Calculated properties

formula, symmetry, theory, result, experiment
GeSeS, Pmmn, HSE06, calculated lowest direct bandgap 1.36 eV; calculated Eg^SOC 1.05 eV, -
hexagonal MnTe, -, HSE06, calculated lowest direct bandgap 2.14 eV; calculated Eg^SOC 1.07 eV, "smallest direct gap = 1.3 eV (NiAs type, approximate), band gap = 1.3 eV (approximate)"
actinium beryllium oxide Ac₂BeO₄, P2₁/c, HSE06, calculated lowest direct bandgap 5.48 eV; calculated Eg^SOC 5.39 eV, -
silver tantalum oxide AgTaO₃, R3̄c, r2SCANh, calculated lowest direct bandgap 3.30 eV; calculated Eg^SOC 3.15 eV; density 9.28 g/cm³; energy relative to competing phases -6 meV/atom, AgTaO3 (perovskite type): density = 9.244 g/cm³ (X-ray cell volume)
ZnTiMoO6, P3, r2SCANh, calculated lowest direct bandgap 3.92 eV; calculated Eg^SOC 3.83 eV; density 5.17 g/cm³; energy relative to competing phases 84 meV/atom, -
barium yttrium magnesium antimonide Ba₂YMgSb₃, P6₃/mmc, HSE06, calculated lowest direct bandgap 0.97 eV, -
Ca₂Cs₂Mo₂O₁₂RbV, Cc, r²SCAN, calculated lowest direct bandgap 3.57 eV, -
Li5Zn2Ni3In5O15, C2, HSE06, calculated lowest direct bandgap 3.37 eV, -
Ba₂CaHf₃KO₁₂Ta, P1, HSE06, calculated lowest direct bandgap 4.50 eV, -
titanium oxide Ti₂O₃, Pbcn, r2SCAN+U, calculated lowest direct bandgap 1.27 eV, -
silver magnesium indium sulfide AgMg₂InS₄, Cmmm, HSE06, calculated lowest direct bandgap 0.82 eV; density 4.39 g/cm³; energy relative to competing phases 72 meV/atom, -
GeO₆Ti₂, P4₂/mnm, HSE06, calculated lowest direct bandgap 2.97 eV; calculated Eg^SOC 2.97 eV, -
AlMg₆Na₃O₂₄P₆, R3̄c, HSE06, calculated lowest direct bandgap 6.96 eV, -
hafnium tungsten oxide Hf₄WO₁₁, C2, HSE06, calculated lowest direct bandgap 4.88 eV; density 7.46 g/cm³; energy relative to competing phases 58 meV/atom, -
indium gallium oxide InGaO₃, R3̄, HSE06, calculated lowest direct bandgap 3.58 eV, "InGaO3 (β-Ga2O3 type, C2/m): band gap = 3.3 eV (approximate)"
In₂K₂S₃Te, C2/c, HSE06, calculated lowest direct bandgap 2.59 eV, -
lithium indium sulfide LiInS₂, R3̄m, HSE06, calculated lowest direct bandgap 2.84 eV, "LiInS2 (Pna21): band gap = 3.56 eV (295 K, optical transmittance)"
Ag₂As₂HfO₁₀Ti, Pna2₁, HSE06, calculated lowest direct bandgap 4.03 eV, -
InHf2O4N, Cmcm, HSE06, calculated lowest direct bandgap 4.64 eV, -
WMoS4, P-6m2, HSE06, calculated lowest direct bandgap 1.89 eV, "WMoS4 (alloy, P63/mmc): smallest direct gap = 1.85 eV (photoluminescence)"
CsGe₈H, P2₁/m, HSE06, calculated lowest direct bandgap 0.70 eV, -
magnesium oxide MgO, P6₃/mmc, HSE06, calculated lowest direct bandgap 6.23 eV, "MgO (rock salt, Fm-3m): band gap = 7.7 eV"
CF₂₀In₅N₂O₄Ta₅, Cm, HSE06, calculated lowest direct bandgap 4.11 eV; calculated Eg^SOC 4.05 eV; density 4.14 g/cm³, -
copper silver phosphide CuAgP₄, Pc, r²SCAN, calculated lowest direct bandgap 0.78 eV, -
aluminum nitride AlN, Pmn2₁, HSE06, calculated lowest direct bandgap 5.38 eV, "AlN (F-43m): smallest direct gap = 5.93 eV (film, spectroscopic ellipsometry)"
thorium vanadium nitride ThVN₃, R3c, HSE06, calculated lowest direct bandgap 2.13 eV, -
LaO₃, C2/m, HSE06, calculated lowest direct bandgap 1.76 eV, -
CO₃Pb, R3m, HSE06, calculated lowest direct bandgap 4.89 eV, CO3Pb (Pnma): band gap = 4.4 eV
Tl2Pb4Mg3Ge4S16, I-42d, HSE06, calculated lowest direct bandgap 3.12 eV; density 4.90 g/cm³; energy relative to competing phases 27 meV/atom, -
AsCF₇O, P2₁/c, HSE06, calculated lowest direct bandgap 7.40 eV, -
BaCa₂Cd₄P₆Zn₂, C2/m, HSE06, calculated lowest direct bandgap 1.70 eV; calculated Eg^SOC 1.68 eV, -
lanthanum beryllium titanium sulfide La₃BeTiS₇, P6₃, HSE06, calculated lowest direct bandgap 1.63 eV; calculated Eg^SOC 1.62 eV, -